Task: estimate the DFT-r2SCAN result for AuNbRhZn in P4mm.
Answer: cell volume per atom 15.5 Å3/atom

Task: estimate the r²SCAN+rVV10 result for C11H16N2O6Zn in P1.
Answer: cell volume per atom 8.6 Å3/atom
Experimentally, it has a volume of 9.00 Å³/atom (296 K, diffraction).

Q: What does DFT-r2SCAN give for WCr4Ru in F-43m?
A: The cell volume per atom is 12.5 Å3/atom.

Task: estimate the DFT-r2SCAN result for Co2GaMo in P4/mmm.
Answer: cell volume per atom 12.5 Å3/atom

Task: estimate the DFT-r2SCAN result for GaSnSr2 in P2_1/m.
Answer: cell volume per atom 33.0 Å3/atom

Task: estimate the r²SCAN+U result for CrO6VZr in P4_2nm.
Answer: cell volume per atom 10.8 Å3/atom

Task: estimate the DFT-r2SCAN result for Ag3Ba3In8 in Immm.
Answer: cell volume per atom 27.9 Å3/atom

Task: estimate the DFT-r2SCAN result for CrGa2V5 in P-4m2.
Answer: cell volume per atom 13.9 Å3/atom

Q: What does DFT-r2SCAN give for CaAuSi in Pnma?
A: The cell volume per atom is 20.1 Å3/atom.

Task: estimate the DFT-r2SCAN result for AgGaSn2Sr in I-4m2.
Answer: cell volume per atom 26.2 Å3/atom

Q: What does DFT-r2SCAN give for AgCu2Ga in Pmmn?
A: The cell volume per atom is 13.8 Å3/atom.

Task: estimate the DFT-r2SCAN result for La2Pd4ScSn3 in P-4m2.
Answer: cell volume per atom 22.8 Å3/atom

Task: estimate the DFT-r2SCAN result for Al2Ba2Ga in C2/m.
Answer: cell volume per atom 32.7 Å3/atom

Q: What does DFT-r2SCAN give for Au3InSn in Pmmn?
A: The cell volume per atom is 21.3 Å3/atom.

Q: What does DFT-r2SCAN give for Hf4Sb7Sn in Pm?
A: The cell volume per atom is 23.8 Å3/atom.

Task: estimate the DFT-r2SCAN result for AlCScTi2 in P4/mmm.
Answer: cell volume per atom 15.6 Å3/atom

Q: What does DFT-r2SCAN give for lautarite Ca(IO3)2 in P21/c?
A: The cell volume per atom is 15.8 Å3/atom.
In experiments on it, the volume is 15.66 Å³/atom (diffraction).

Q: What does r²SCAN+U give for MoO2 in Pnma?
A: The cell volume per atom is 11.9 Å3/atom.
Experimentally, MoO2 (P21/c) has a volume of 10.96 Å³/atom (diffraction).

Q: What does DFT-r2SCAN give for MgZnZr in I4mm?
A: The cell volume per atom is 19.4 Å3/atom.

Q: What does r²SCAN+U give for K2O6PuSc in Fm-3m?
A: The cell volume per atom is 13.9 Å3/atom.

Q: What does r²SCAN+rVV10 give for Ba2UTaS6 in R-3m?
A: The cell volume per atom is 25.6 Å3/atom.

Task: estimate the DFT-r2SCAN result for Y2PtSi in P21/m.
Answer: cell volume per atom 22.5 Å3/atom

Task: estimate the DFT-r2SCAN result for Ag2Mg8Pd in C2/m.
Answer: cell volume per atom 19.7 Å3/atom

Q: What does r²SCAN+rVV10 give for ordered SrSe0.5S0.5 in R3m?
A: The cell volume per atom is 29.0 Å3/atom.

Q: What does DFT-r2SCAN give for Hf2LaZn9 in R-3m?
A: The cell volume per atom is 16.8 Å3/atom.

Q: What does DFT-r2SCAN give for Cr2Si6V in C222?
A: The cell volume per atom is 11.9 Å3/atom.

Task: estimate the DFT-r2SCAN result for pyrite-type CdS2 in Pa-3.
Answer: cell volume per atom 21.3 Å3/atom

Task: estimate the DFT-r2SCAN result for MnSn3 in Cmce.
Answer: cell volume per atom 24.1 Å3/atom

Q: What does DFT-r2SCAN give for Ca3Cu3Si in C2/m?
A: The cell volume per atom is 21.8 Å3/atom.

Task: estimate the DFT-r2SCAN result for AgPd9Zr2 in P4/mmm.
Answer: cell volume per atom 15.9 Å3/atom

Q: What does DFT-r2SCAN give for Ag2Ca2Sr in I4/mmm?
A: The cell volume per atom is 31.8 Å3/atom.

Q: What does r²SCAN+U give for Cu2Fe5O24P6 in P-1?
A: The cell volume per atom is 11.1 Å3/atom.
In the lab, Cu2Fe5O24P6 (P-1) shows a volume of 10.98 Å³/atom (diffraction).